Computed values

trigonal Al4TeSe2S (P3m1, #156), sheared by +2.25% between the [1-100] and [0001] axes; PET-OMAD-S+D3(BJ) (machine-learned potential); strain energy per atom 0.353 meV per atom; shear component of the stress tensor 0.236 GPa
monoclinic GaB3PSb2As (Pm, #6); r²SCAN; B-site bond length averaged over the 4 nearest neighbours 2.204 Å
cubic potassium niobium oxide, biaxially strained by +2% in the (001) plane; PBE; calculated smallest valence-to-conduction band gap at the same k-point 2.082 eV
hexagonal LiNa2CuSe2 (P-6m2, #187); LDA; electron effective mass m* 0.09 m_e
InGa2AlP4 (Pm), -2% uniaxial strain along [001]; HSE06@PBE; calculated smallest valence-to-conduction band gap at the same k-point 1.944 eV
monoclinic SnGe2Si3N8 (Pm, #6); PBE; electron effective mass m* 0.36 m_e
C15 ZrFe2 (Fd-3m, #227); PBEsol; cell volume per atom 13.8 Å3/atom; vs experiment: volume = 14.83 Å³/atom (diffraction)
SnSiCS, isolated sheet; PBEsol; calculated smallest valence-to-conduction band gap at the same k-point 1.100 eV
rhombohedral Si6C5Ge (R3, #146); r²SCAN+rVV10 (remark: doubtful: it includes the strain energy of another functional's geometry); formation energy from the elements -0.02 eV/atom
ordered GaTe0.5Se0.5, isolated sheet; PBEsol; calculated smallest valence-to-conduction band gap at the same k-point 1.212 eV
trigonal SnSi5C6 (P3m1, #156); HSE06@PBE; calculated smallest valence-to-conduction band gap at the same k-point 3.538 eV
wurtzite cadmium selenide; PBE; stiffness matrix element C33 74.99 GPa; stiffness matrix element C44 12.87 GPa; Poisson's ratio νH in the Hill approximation 0.352; longitudinal wave velocity of the polycrystalline aggregate 3.486 km/s; shear sound speed (polycrystalline) 1.666 km/s; Debye temperature ΘD from the average sound velocity 180.4 K; vs experiment: C33 = 84.5 GPa (wurtzite), C44 = 13.4 GPa (hexagonal, single crystal, 298 K), Poisson's ratio = 0.37, longitudinal speed of sound = 3.57 km/s (single crystal, low temperature, resonant Brillouin scattering), transverse speed of sound = 1540 m/s, or 1.54 km/s (hexagonal, class 6mm, piezoelectrically stiffened shear mode v4D), Debye temperature = 181 K
trigonal PbMgSe2 (P3m1, #156); PBEsol; cell volume per atom 31.5 Å3/atom
trigonal Cu2GaInO4 (P-3m1, #164); vdW-DF-cx (remark: doubtful); hole effective mass (harmonic mean over directions) 3.323 m_e
tetragonal LiZnH2 (P4/mmm, #123); PET-OMAD-S (machine-learned potential); cell volume per atom 9.0 Å3/atom
tetragonal La2BiNiO6 (P4/mmm, #123); PBEsol; theoretical density 7.792 g/cc; ⟨dNN⟩ 2.120 Å; lattice parameter a 4.084 Å; lattice parameter c 8.194 Å; Bi-site bond length averaged over the 6 nearest neighbours 2.094 Å